Simulation summary

Task: estimate the DFT-r2SCAN result for hexagonal NiCoFe6 [P-6m2].
Answer: reflectance R at λ = 589 nm 59.52 %, refractive index at 589 nm 3.046, extinction coefficient k at 589 nm 3.706, refractive index at 193 nm 0.944 and extinction coefficient k at 193 nm 1.662

Q: What does DFT (LDA) give for cubic AlLiRb2H6 [Fm-3m] (remark: doubtful: it includes the strain energy of another functional's geometry)?
A: The formation energy from the elements is -0.40 eV atom⁻¹.

Q: What does Stillinger-Weber (force field) give for rhombohedral ordered Cd0.25Hg0.75S0.5Te0.5 [R3m]?
A: The modulus of rigidity (Hill average) is 18.26 GPa, the Hill Young's modulus E_H is 48.97 GPa, the elastic stiffness c11 is 75.44 GPa, the elastic stiffness c12 is 39.09 GPa, the elastic stiffness c13 is 37.32 GPa and the elastic stiffness c33 is 83.98 GPa.

Task: estimate the DFT-PBEsol result for tetragonal ordered Cs0.25Rb0.25K0.5SrBi [I4mm] (-1.6% (001) biaxial strain).
Answer: CBM effective mass 0.16 m_e

Q: What does r2SCAN+D3(BJ) give for monoclinic C6H9GaF3NO [P21/c]?
A: The computed bandgap energy is 3.92 eV.

Task: estimate the TM result for tetragonal Sr2SiO4 [I4/mmm].
Answer: computed bandgap energy 4.01 eV

Q: What does rev-vdW-DF2 give for orthorhombic PtPdV2Ge2 [Pmc21] (remark: not the ground state)?
A: The magnetization M is 0.32 μB per atom.

Task: estimate the PET-OMat-S (machine-learned potential) result for monoclinic CoZrHfSi2 [C2/m].
Answer: formation energy from the elements -0.88 eV atom⁻¹

Task: estimate the B3LYP result for cubic Kr [Fm-3m].
Answer: computed bandgap energy 8.81 eV
In experiments on Kr (solid), the band gap is 11.6 eV (ionization to conduction band bottom).

Task: estimate the DFT-r2SCAN result for Sr2LaFe3O9 [P-3m1] (+1% biaxial strain in the (0001) plane, other dimensions held).
Answer: mean distance to the closest neighbouring atom 2.094 Å, shortest Fe–neighbor distance in the first coordination shell 1.932 Å and distance from iron to the furthest atom in its first coordination sphere 1.944 Å

Task: estimate the DFT (LDA) result for AgC4N3 [Ima2] (at 2 GPa).
Answer: computed E_g (direct) 3.275 eV

Task: estimate the PBEsol+SOC result for cubic MnTe [F-43m] (-1.5% (111) biaxial strain).
Answer: magnetization M 2.41 μB per atom

Task: estimate the EAM (force field) result for tetragonal AlNi4Zr5 [P4/m].
Answer: bulk modulus 118 GPa

Task: estimate the WC result for orthorhombic ordered NbPd2In0.5Ga0.5 [Pmmm].
Answer: density of electronic states g(E) within roughly 0.2 eV on either side of the Fermi level 0.656 states/eV per atom

Q: What does DFT-PBEsol give for tetragonal FeCaSrBaO6 [P4/nmm]?
A: The density of electronic states g(E) within roughly 0.4 eV on either side of the Fermi level is 0.462 states/eV per atom, the spin polarization near E_F is -44.82 %, the ω_max(Γ) of the simulation cell is 729.0 1/cm, the largest local spin magnetic moment μ_spin is 2.205 Bohr magnetons and the relative energy E_rel (reference: F-43m ordering) is -4.826 meV atom⁻¹.

Task: estimate the MACE-MPA-0 (machine-learned potential) result for tetragonal VTiO4 [I41md] (under uniaxial strain of +1% in the [100] direction).
Answer: mean atomic volume 10.6 Å³ per atom

Q: What does GW (G0W0@r2SCAN) give for orthorhombic Ga6S2OSe6 [Imm2]?
A: The computed E_g (direct) is 3.092 eV.

Task: estimate the DFT-HSE06 result for hexagonal AlSc5 [P-62m].
Answer: density of electronic states g(E) within roughly 0.2 eV on either side of the Fermi level 1.015 states/eV per atom

Task: estimate the B1WC result for trigonal CoAs2O6 [P-31m].
Answer: largest local spin magnetic moment μ_spin 2.730 Bohr magnetons
Experiment gives CoAs2O6 (P-31m) an ordered moment of 2.66 μB (for Co, low-temperature neutron powder diffraction).

Q: What does mBEEF give for cubic GaAu2Mg [Fm-3m] (+2.4% (001) biaxial strain) (remark: doubtful)?
A: The average Fermi velocity is 11.98 10⁵ m/s.

Task: estimate the SevenNet-l3i5 (machine-learned potential) result for tetragonal ordered Sr0.5Ca0.5Se2 [P4/mmm].
Answer: relative energy E_rel (reference: C2/m ordering) 6.911 meV atom⁻¹

Task: estimate the HSE06+BSE result for NiN4H6O4 [C2/m] (at 4 GPa).
Answer: median optical transition energy 7.848 eV

Task: estimate the rev-vdW-DF2 result for monoclinic HfS3 [P21/m] (under uniaxial strain of -0.5% in the [010] direction).
Answer: computed bandgap energy 1.03 eV
Experiment gives unstrained HfS3 (P21/m) a band gap of 1.95 eV.

Q: What does QSGW give for TeO2 [P-421m]?
A: The computed E_g (direct) is 6.309 eV.
Experiment gives TeO2 (alpha-TeO2 (paratellurite), P41212) a smallest direct gap of 3.79 eV (powder, diffuse reflectance spectroscopy).

Q: What does HSE06+D3(BJ) give for trigonal In2Mg2Se3Te2 [P-3m1]?
A: The computed E_g (direct) is 2.186 eV.

Task: estimate the DFT-r2SCAN result for rhombohedral Al5AgCo [R3m] (in the CoCuAl5 lattice).
Answer: magnetization M 0.12 μB per atom

Task: estimate the CHGNet 0.3.0 (machine-learned potential) result for monoclinic Ag3CuBa2O4 [C2/m].
Answer: mean atomic volume 19.0 Å³ per atom

Q: What does DFT-HSE06 give for rhombohedral Al3GaBP5 [R3m] ((10-10)-plane biaxial strain: +1%, cell clamped out of plane)?
A: The computed E_g (direct) is 1.788 eV.

Q: What does DFT-HSE06 give for CsCl-type SrS (P = 3 GPa)?
A: The computed bandgap energy is 2.61 eV.
Experiment gives SrS (Fm-3m) at ambient pressure a band gap of 4.1 eV.

Q: What does HISS give for KMnCl3 [Pm-3m]?
A: The CBM effective mass is 0.35 m_e.

Task: estimate the EAM (force field) result for cubic Ni3W [Pm-3n].
Answer: wavenumber of the lowest-lying optical phonon at the Brillouin zone centre (negative if imaginary) 63.76 1/cm

Q: What does SCC-DFTB (tight binding) give for hexagonal diamond Si (-1.2% (11-20) biaxial strain)?
A: The elastic strain energy is 3.939 meV atom⁻¹ and the mean biaxial stress (tension positive) is -2.610 GPa.